crystal & symmetry & system & functional & remark & result & experiment \\
\hline
2H-CuGaO$_{2}$ (10$\bar{1}$0) & - & 12.7 Å film & r2SCAN+D3(BJ)-ATM & - & ionisation energy 5.02 eV & - \\
body-centered cubic Ta & - & - & PBE & - & average volume per atom 18.3 Å³/atom & volume = 18.01 Å³/atom (diffraction) \\
tetragonal WO$_{3}$ & P4/nmm & neutral O vacancy defect (next to 1 W), 32-atom cell, O-rich & PBEsol & - & defect formation enthalpy ΔH$_{f}$ 3.87 eV & - \\
Co3Ag & Pmmn & (100) surface, 8.2 Å film & PBE & - & magnetic moment per atom 1.31 μB per atom & - \\
monoclinic SnPb$_{3}$Se$_{2}$Te$_{2}$ (100) & C2/m & 21.6 Å film & PBE & doubtful: it includes the strain energy of another functional's geometry & surface formation energy 0.27 J/m2 & - \\
monoclinic ordered PbTe$_{0.5}$Se$_{0.5}$ & Cm & - & r²SCAN & - & theoretical E$_{gap}$ 0.61 eV & PbTe0.5Se0.5 (alloy, Fm-3m): band gap = 0.3 eV (300 K, optical gap) \\
matlockite-type PbFBr & - & - & rev-vdW-DF2 & - & lattice constant a 4.188 angstrom; unit-cell edge length c 7.621 angstrom; theoretical density 7.603 g/cm3; average nearest-neighbor distance 2.773 angstrom; average spacing between adjacent layers 7.621 angstrom & a = 4.188, c = 7.605 Å (tetragonal) \\
ordered Ga$_{0.2}$Al$_{0.8}$ & - & film, in (001) orientation,, about 12 Å thick ({311} on the underlying cubic axes), with Zn for the outermost Al & PBE & doubtful & electronic density of states near the Fermi level (within about 0.2 eV) 0.455 states/eV per atom & - \\
cubic La$_{3}$Ga intermetallic & Pm$\bar{3}$m & (111) surface, 14.3 Å film & PW91 & - & electronic density of states near the Fermi level (within about 0.2 eV) 1.303 states/eV per atom & - \\
Ti2Si3Ge & C2 & (100) surface, 6.4 Å film & PBE & - & electronic density of states near the Fermi level (within about 0.2 eV) 0.658 states/eV per atom & - \\
cubic Ni$_{3}$Si (nickel silicide) & Pm$\bar{3}$m & (111) surface, 10.0 Å film & PET-OMat-S (machine-learned potential) & - & surface formation energy 1.87 J/m2 & - \\
monoclinic Sn$_{2}$GeS$_{2}$Se$_{4}$ & Cm & ultrathin sheet, 1 layer & PBE+D3(BJ) & doubtful & conduction band minimum below the vacuum level 5.34 eV & - \\
wurtzite ZnS & P63mc & Br substituting for S, 1 in 18 & r²SCAN & - & energy of substitution 2.51 eV & - \\
sudburyite (PdSb) & - & (11$\bar{2}$0) surface, 4.1 Å film & LDA & - & vacuum work function 4.37 eV & - \\
Li4PCl & R-3m & (11-20) surface, 10.5 Å film & PBEsol & - & surface formation energy 0.42 J/m2 & - \\
rhombohedral ordered InTe$_{0.5}$Se$_{0.5}$ & R3m & ultrathin sheet, 2 layers & PBE+D3(BJ) & - & average nearest-neighbor distance 2.747 angstrom; thickness d from the bottommost to the topmost atom 13.99 angstrom; average spacing between adjacent layers 8.519 angstrom & - \\